First-principles data

Q: What does AM05 give for hexagonal close-packed elemental ruthenium (-1% uniaxial deformation along [1-100])?
A: The average volume per atom is 13.1 A^3/atom.
In the lab, unstrained Ru (P63/mmc) shows a volume of 13.55 Å³/atom (diffraction).

Q: What does DFT-LDA give for cubic Sr3HgF8 (Pm-3m)?
A: The hole effective mass (harmonic mean over directions) is 2.454 m₀, the arithmetic mean of the Voigt and Reuss shear moduli is 31.30 GPa, the polycrystalline Young's modulus (Hill) is 84.39 GPa, the maximum zone-centre phonon frequency ω_max of the modelled cell is 366.2 1/cm, the alloy formation enthalpy from the Fm-3m parent compounds SrF2 and HgF2 is 9.817 meV/atom and the Poisson's ratio (Voigt–Reuss–Hill average) is 0.348.

Q: What does PET-OMAD-S (machine-learned potential) give for Na4Zn (I4/mmm)?
A: The E_f is 0.08 eV per atom.

Task: estimate the GGA-PBEsol result for cubic platinum (Pt) (Fm-3m).
Answer: D(E) averaged from about 0.4 eV below to about 0.4 eV above EF 1.524 states/eV per atom

Q: What does r²SCAN give for tetragonal platinous sulfide (PtS) (P42/m) (ε = -4.5% along [110], all other strain components zero)?
A: The min. optical phonon freq. at Γ (imag. as negative) is 81.44 1/cm.

Q: What does rev-vdW-DF2 give for trigonal SrPb2Te3 (P-3m1)?
A: The effective mass of electrons is 0.15 m₀.

Task: estimate the GGA-PBEsol result for monoclinic RbTlIn2Cl4 (P2/m) (biaxially strained by +3.6% in the (010) plane).
Answer: calculated bandgap 1.85 eV

Q: What does GGA-PBEsol give for tetragonal LaSc5Al4 (P4/mmm)?
A: The average volume per atom is 20.7 A^3/atom.

Q: What does DFT-LDA give for orthorhombic ordered Mg0.5Zn0.5Se (Pmn21)?
A: The average volume per atom is 24.1 A^3/atom.

Task: estimate the rSCAN result for Cs2HgPbCl6 (Fm-3m).
Answer: calculated bandgap 1.75 eV

Task: estimate the HSE result for GaAlAsSb (Pmm2) (-2.4% biaxial strain in the (001) plane, other dimensions held).
Answer: calculated bandgap 0.89 eV

Task: estimate the r²SCAN result for tetragonal Ag4Pd4Ge (I4/mmm) (using the Cu4Ag4Ge cell parameters) (remark: without LO-TO splitting).
Answer: highest optical phonon frequency at Γ 212 1/cm

Task: estimate the PBEsol+SOC result for Sc4TiVPd6 (C2/m).
Answer: D(E) averaged from about 0.4 eV below to about 0.4 eV above EF 0.932 states/eV per atom, maximum local spin moment 2.303 μ_B and magnitude of the largest atomic orbital magnetic moment 0.022 μ_B

Task: estimate the BLYP result for rhombohedral ordered Cd0.25Zn0.75Se (R3m).
Answer: min. optical phonon freq. at Γ (imag. as negative) 29.96 1/cm

Task: estimate the GAM result for hexagonal CaMgGe (P63/mmc) (remark: doubtful: it relaxed to a cell whose proportions differ from the given one's by over 8%).
Answer: average volume per atom 23.8 A^3/atom

Task: estimate the MACE-MPA-0 (machine-learned potential) result for Cr4Ni (Fmmm).
Answer: average volume per atom 11.6 A^3/atom